Simulation summary

zinc-blende Si0.5Ge0.5 by revTPSS => cell volume per atom 21.5 Å3/atom
cubic GaAs, +4.5% shear strain between [110] and [001] by PBEsol => nearest-neighbor distance averaged over all atoms 2.429 angstrom, shortest bond length from As to its first coordination sphere 2.429 angstrom, longest As–neighbour distance in the first coordination sphere 2.475 angstrom
ordered W0.75Mo0.25S0.5Se1.5 in P3m1, No. 156 by rev-vdW-DF2 => theoretical energy gap 0.53 eV
Y3ScHg4 in Im-3m by PET-OMat-S (machine-learned potential) => cell volume per atom 24.9 Å3/atom
antifluorite Na2S in Fm-3m by PBE => ΔHf -1.09 eV/atom; vs experiment: formation enthalpy -372 kJ/mol (cubic, 298 K)
Sn2CuAu2Pd3 in Pmm2, No. 25 by r2SCAN => N(E) within ~0.2 eV of EF 0.349 states/eV per atom
NiPd in R-3m, No. 166 by PBEsol => N(E) within ~0.2 eV of EF 1.532 states/eV per atom, mean carrier speed at the Fermi energy 2.982 10⁵ m/s, spin polarization ratio near the Fermi energy -74.08 %, maximum atom-resolved spin moment 0.790 μ_B
β-Si3N4 in P63/m, No. 176, started as P63/m by vdW-DF-C09 => cell volume per atom 10.6 Å3/atom; vs experiment: volume 10.39 Å³/atom (200 K, diffraction)
LaLuF6 in P2/m, on the lattice of YLuF6 by HSE06 => theoretical smallest direct gap 9.154 eV
ordered In0.5Al0.5P in P-4m2, No. 115, +1% uniaxial strain along [001] by GW (G0W0@PBE) => theoretical energy gap 2.21 eV; vs experiment: In0.5Al0.5P (alloy, F-43m): smallest direct gap 2.61 eV (film, 6e+17 carriers per cm³, p-type cladding layer in laser structure, photoreflectance)
Sb2STe2, two-dimensional crystal, +0.75% biaxial strain in its plane by HSE06@PBE (remark: doubtful) => conduction band minimum below the vacuum level 4.67 eV
Pd2Co3Fe5 in P4/mmm, No. 123 by r2SCAN => net magnetization 2.10 μ_B/atom
NaHNb2O6 in R3 by AM05 => hole effective mass mh* harmonically averaged over directions 2.080 mₑ
CoNbTe2, two-dimensional crystal, +2% biaxial strain in its plane by PBEsol => minimum optical phonon frequency ω_min at the Γ point (imaginary modes negative) 27.92 cm^-1
W2Ta in I4/mmm by PBEsol => basal-plane ρλ 9.200 10⁻¹⁶ Ω m², ρ0λ along c 10.77 10⁻¹⁶ Ω m²
Al2O3 in R3m, No. 160 by r2SCAN => cell volume per atom 9.0 Å3/atom; vs experiment: Al2O3 (R-3c): volume 8.53 Å³/atom (diffraction)